| Compound | Space group | Case | Functional | Remark | Result | expt. |
|---|---|---|---|---|---|---|
| C16H15 | P-1 | at 2 GPa | HSE06+D3(BJ) | doubtful: the cell isn't fully relaxed | calculated minimum direct energy gap 1.764 eV | - |
| krypton (Kr) | No. 229 | - | TM | doubtful: it includes the strain energy of another functional's geometry | energy relative to fcc 5.30 meV per atom | - |
| TiTaO4 (titanium tantalum oxide) | No. 13 | - | r2SCAN meta-GGA | - | enthalpy of formation -3.17 eV/atom | - |
| Mn3As | Pm-3n | - | DFT (PBEsol) | - | bulk modulus B0 209 GPa | - |
| InLaS2 (indium lanthanum sulfide) | No. 166 | - | OFR2 | - | calculated band gap 0.00 eV | - |
| Ti2V2C3N | No. 166 | - | vdW-DF2 | - | cell volume per atom 9.9 Å3/atom | - |
| C26H8Br2F14N2O4 | No. 2 | - | r2SCAN+D3(BJ) | - | Voigt–Reuss–Hill shear modulus 3.90 GPa; isotropic Young's modulus in the Voigt–Reuss–Hill (VRH) scheme 10.48 GPa; Poisson's ratio νH in the Hill approximation 0.344 | - |
| Ni3GeS4 | No. 7 | - | DFT (PBEsol) | - | cell volume per atom 15.9 Å3/atom | - |
| GaAlNBi | No. 31 | - | HLE17 | - | density of states within about 0.2 eV of the Fermi energy 0.292 states/eV per atom | - |
| intermetallic Ti4CrMoFe2 | No. 123 | - | PET-OMat-S (machine-learned potential) | - | Voigt–Reuss–Hill shear modulus 65.78 GPa; isotropic Young's modulus in the Voigt–Reuss–Hill (VRH) scheme 172.7 GPa; stiffness matrix element C11 233.3 GPa; stiffness matrix element C12 128.9 GPa; stiffness matrix element C13 97.25 GPa; stiffness matrix element C33 267.6 GPa | - |
| Sc4ZrS | C2/c | at 2 GPa | r2SCAN meta-GGA | - | density of states within about 0.4 eV of the Fermi energy 0.936 states/eV per atom | - |
| ordered SrTe0.25Se0.75 | No. 123 | - | r2SCAN meta-GGA | - | directional harmonic mean hole mass ⟨1/mh*⟩⁻¹ 0.426 m₀ | - |
| In2BAl5N8 | No. 8 | - | PET-OMAD-S (machine-learned potential) | - | enthalpy of formation -0.90 eV/atom | - |
| BaPtP6 (barium platinum phosphide) | No. 12 | - | DFT (PBEsol) | - | enthalpy of formation -0.49 eV/atom | - |
| Ca3In2O6 | I4/mmm | - | r2SCAN meta-GGA | - | conduction-band effective mass 0.33 m₀ | - |
| intermetallic PtCu6In | No. 187 | under 7.5 GPa pressure | r2SCAN meta-GGA | - | cell volume per atom 12.6 Å3/atom | - |
| SnSi3C2Ge2 | No. 8 | under 1.5 GPa pressure | r2SCAN meta-GGA | - | cell volume per atom 15.8 Å3/atom | - |
| Tl2RhF6 (thallium rhodium fluoride) | No. 225 | - | DFT (PBEsol) | - | density of states within about 0.2 eV of the Fermi energy 0.767 states/eV per atom; spin polarization near the Fermi level -89.60 %; maximum site-projected spin moment 0.525 Bohr magnetons | - |
| Ta2Co2AlSb (tantalum cobalt aluminum antimonide) | No. 122 | - | DD-PBE0 | - | calculated minimum direct energy gap 1.099 eV | - |
| C8H6N2O2S4 | P-1 | at 1 GPa | r2SCAN+D3(BJ) | doubtful: the cell isn't fully relaxed | directional harmonic mean hole mass ⟨1/mh*⟩⁻¹ 0.666 m₀ | - |
| AlTeS | No. 14 | - | r2SCAN meta-GGA | - | shortest bond length from S to its first coordination sphere 2.413 Å; maximum first-shell S–neighbour separation r_max 2.424 Å | - |
| BeCu2HfTe4 (beryllium copper hafnium telluride) | No. 82 | - | HLE16 | - | directional harmonic mean hole mass ⟨1/mh*⟩⁻¹ 0.728 m₀ | - |
| GaAl3P2As2 | No. 35 | - | DD-RSH-CAM | - | calculated band gap 1.95 eV | - |
| ZrTaSnTe6 (zirconium tantalum tin telluride) | No. 8 | - | HSEsol | - | density of states within about 0.2 eV of the Fermi energy 0.202 states/eV per atom | - |
| CdZn3O4 | R-3m | - | r2SCAN meta-GGA | - | cell volume per atom 10.6 Å3/atom | - |
| MgZnSSe | No. 160 | +1% biaxial strain parallel to (10-10) | AM05 | - | cell volume per atom 23.1 Å3/atom | - |
| Mn6GaGe (manganese gallium germanide) | No. 123 | -2% biaxial strain parallel to (100) | PBEsol+DMFT | - | largest persistent d-electron local moment in the paramagnet 2.767 Bohr magnetons; maximum short-time (τ = 0) d-shell moment 3.160 Bohr magnetons | - |
| VFeCoGa | P4222 | - | DFT (PBEsol) | - | magnetic moment 0.24 Bohr magnetons per atom | - |
| hexagonal triuranium octoxide | - | input structure: Amm2 (No. 38) | HSE12s | doubtful | calculated band gap 0.00 eV | U3O8 (Amm2): band gap 1.89 eV (film, UV-vis spectroscopy) |
| PbCd2S3 (lead cadmium sulfide) | No. 15 | - | r2SCAN meta-GGA | - | density ρ 6.533 g cm⁻³; average nearest-neighbour interatomic distance 2.712 Å; unit-cell parameter a 6.883 Å; b 12.03 Å; c-axis lattice parameter 6.849 Å; lattice angle β of the conventional cell 108.7 degrees | - |
| AgNiS2 | P63/mmc | +2.25% biaxial strain in the (0001) plane | PET-OMat-S (machine-learned potential) | - | total energy per atom referenced to zero strain 6.032 meV per atom; average in-plane stress (σxx + σyy)/2 (tensile > 0) 2.313 GPa | - |
| CsMnRuO6 (cesium manganese ruthenium oxide) | No. 162 | - | DFT (PBEsol) | - | enthalpy of formation -1.31 eV/atom | - |